- Ca3Pd2As4 (C2/m, no. 12), (001) face, d_slab = 16.1 Å: HSE12s+SOC computed band gap 0.00 eV
- CsCoF3 (P63/mmc, no. 194), (11-20) face, d_slab = 9.3 Å: r²SCAN computed band gap 0.60 eV
- Sr4GaBi (C2/c, no. 15), (110) face, d_slab = 15.1 Å: HSE computed band gap 0.00 eV
- ZrTi4 (I4/m, no. 87), (101) face, d_slab = 10.5 Å: MS-B86bl computed band gap 0.00 eV
- Mg4La2PtCu (Amm2, no. 38), (010) face, d_slab = 8.7 Å: HSE computed band gap 0.00 eV
- Hf5Ti3Mo6 (Pm, no. 6): HISS computed band gap 0.00 eV
- V8Co (I4/mmm, no. 139), (110) face, d_slab = 6.2 Å: r²SCAN computed band gap 0.00 eV
- CdSnO3 (Pnma), (001) surface, 11.0 Å film: HSE03 computed band gap 2.03 eV [observed: bulk CdSnO3 (Pnma): optical gap 3.0 eV (at an unstated temperature)]
- Ag5PdAl (P1, no. 1): GGA-PBEsol computed band gap 0.00 eV
- InSnSe3 (P-1, no. 2): HSE computed band gap 0.00 eV
- TaCo6Si6 (P6/mmm, no. 191), (10-11) face, d_slab = 3.6 Å: HISS computed band gap 0.00 eV
- Ti2Pd2GaBi (I-42d), (110) surface, 6.5 Å film: r²SCAN computed band gap 0.00 eV
- Li2H8AsPC2O6 (P21, no. 4): r²SCAN+rVV10 computed band gap 5.56 eV
- Sr2Pd (I4/mcm, no. 140), (101) face, d_slab = 10.1 Å: r²SCAN computed band gap 0.00 eV
- InAl3PAs3 (R3m, no. 160), (11-20) face, d_slab = 10.1 Å: r²SCAN computed band gap 1.27 eV
- RhCu5Al6 (Cmmm, no. 65), (010) face, d_slab = 18.9 Å: optB88-vdW computed band gap 0.00 eV
- Ta4GaAlC2 (P-6m2, no. 187), (11-20) face, d_slab = 6.2 Å: HSE computed band gap 0.00 eV
- Bi3AsSe3 (P21/m, no. 11), (010) face, d_slab = 8.4 Å: HSE12s computed band gap 0.91 eV
- TiTaSi (P4/nmm, no. 129), (101) face, d_slab = 9.6 Å: r²SCAN computed band gap 0.00 eV
- MgLaNi2Ga2 (P-3m1, no. 164), (11-20) face, d_slab = 6.3 Å: HSE computed band gap 0.00 eV
- PbZnSe2 (P63mc, no. 186): HSE computed band gap 1.25 eV
- Mg3ZnGe2O8 (R-3m, no. 166): evGW0@r²SCAN computed band gap 5.42 eV
- Nb4Mo, thin film exposing the (110) face, film thickness ~10 Å, {310}-oriented with respect to the parent cubic axes, W in place of the outermost Nb: HSEsol computed band gap 0.00 eV
- B2NP (P-4m2, no. 115): HISS computed band gap 2.58 eV